DFT results

Compound; Symmetry; Case; Functional; Result; observed
cubic LiLa3Se4; Pm-3m, no. 221; wavelength: 633, thickness: 10; PBEsol, from the optical spectrum; intraband plasma frequency 4.03 eV; -
tetragonal MgBeGe2As4; I-42m, no. 121; -; DFT-HSE06; net spin moment 0.00 μB/atom; -
monoclinic CaLaCoNbO6; Pc, no. 7; -; r²SCAN+U; net spin moment 0.00 μB/atom; -
rhombohedral Hf4C3N; R-3m, no. 166; -; the Boltzmann equation for a metal (r²SCAN, scaled by Ziman's formula, with PBEsol's spin-orbit correction); Ziman resistivity ρ_e-ph at T = 77 K (r²SCAN plus SOC correction, if any) 1.20 μΩ-cm; -
cubic ordered ZnSe0.75S0.25; P-43m, no. 215; -; DFT-r2SCAN; "shear modulus G 31 GPa; Young's modulus 81 GPa"; -
rhombohedral CuTl2P; R3m, no. 160; -; optB86b-vdW; calculated electronic band gap 0.00 eV; -
α-Zr(11-23) surface; P6_3/mmc, no. 194; -; DFT-r2SCAN; workfunction 3.29 eV; Zr (P63/mmc): work function 4.05 eV (photoelectric measurement)
tetragonal Ba7Bi3O2(110) surface; I4/mmm, no. 139; -; DFT-r2SCAN; surface energy 0.42 J/m²; -
Ga2Si4O11; P1; -; DFT-r2SCAN; ε_elec from r2SCAN 2.51; -
orthorhombic Y2ZnS4; Pnma, no. 62; -; DFT-r2SCAN; volume per atom 24.0 Å³/atom; -
tetragonal CdP2; I4_122, no. 98; -; AMSET without the carriers' screening of phonons (r²SCAN's bands fitted to HSE06's, with spin-orbit coupling); "hole mobility at 600 K (AMSET) 37 cm2/V·s; maximum p-type power factor at 600 K from AMSET 24.7 μW/(cm K²); Seebeck coefficient calculated with AMSET at 600 K and a hole concentration of 10¹⁹ cm⁻³ 398 μV/K; p-type zT_max at 600 K for an assumed κ_lat 0.84; hole mobility μ_h at 600 K along the second-highest-mobility axis (AMSET) 29 cm2/V·s; polar optical phonon scattering rate of holes in the pure crystal at 600 K 86.6 per ps"; -
MoTeSe; P-3m1; -; an independent-particle absorption spectrum (r²SCAN, shifted to HSE06's gap); "calculated absorption onset relative to the band gap 0.77 eV; optical birefringence at 589 nm 1.099; refractive index at a wavelength of 589 nm 4.69"; -